| Compound | Space group | Method | Result | experimental value |
|---|---|---|---|---|
| AgF2 | Cmce | HSE06 | theoretical band gap E_g 2.65 eV | AgF2 (alpha-AgF2, Pbca): band gap = 2.2 eV (ceramic, spectroscopic ellipsometry) |
| Rb2LiInF6 | Fm-3m | HSE06 | magnetization M 0.00 μB per atom | - |
| Ag2LaBS4 | I-42m | r2SCAN | calculated density 5.27 g/cm³; formation energy with respect to competing phases 29 meV per atom; cohesive energy (E_coh) 4.45 eV atom⁻¹ | - |
| AuLi2Cl3 | R-3m | HSE06 | theoretical band gap E_g 4.21 eV | - |
| PtLuAs | P63/mmc | r2SCAN | formation energy per atom -1.23 eV atom⁻¹ | - |
| PtKTe2 | C2/m | PBE | magnetization M 0.00 μB per atom | - |
| NaAgOs2O6 | C2/c | r2SCAN | maximum local moment m_max 1.12 Bohr magnetons; magnetisation μ_0M 0.00 T; absolute DOS spin polarization at E_F 0.0 % | - |
| NaBeH3 | Pnma | r2SCAN | formation energy per atom -0.25 eV atom⁻¹ | - |
| calcite-type GaBO3 | R-3c | r2SCAN+rVV10 | compression modulus 220 GPa | - |
| ScSbO4 | I41/a | r2SCAN | calculated density 5.72 g/cm³; cohesive energy (E_coh) 5.44 eV atom⁻¹ | - |
| Bi2Se3 (dibismuth triselenide) | P212121 | r2SCAN+rVV10 | mean atomic volume 29.3 Å3/atom | Bi2Se3 (R-3m): volume = 28.38 Å³/atom (diffraction) |
| TaIn3S4 | I-43m | HSE06 | theoretical direct gap E_g^dir 2.76 eV | - |
| Eu6PbSnO2 | P4/mmm | r2SCAN | compression modulus 55 GPa | - |
| LiIO3 (lithium iodate) | P63 | r2SCAN | calculated density 4.52 g/cm³; formation energy with respect to competing phases -65 meV per atom; cohesive energy (E_coh) 3.27 eV atom⁻¹ | density = 4.5 g/cm³ (α, hexagonal, 293 K) |
| Li5SiN3 | C2221 | HSE06 | theoretical direct gap E_g^dir 4.74 eV | - |
| A15 V3Sb | Pm-3n | r2SCAN | calculated density 7.73 g/cm³; formation energy with respect to competing phases -70 meV per atom; cohesive energy (E_coh) 4.42 eV atom⁻¹; DOS(E_F) 0.42 per eV per atom | - |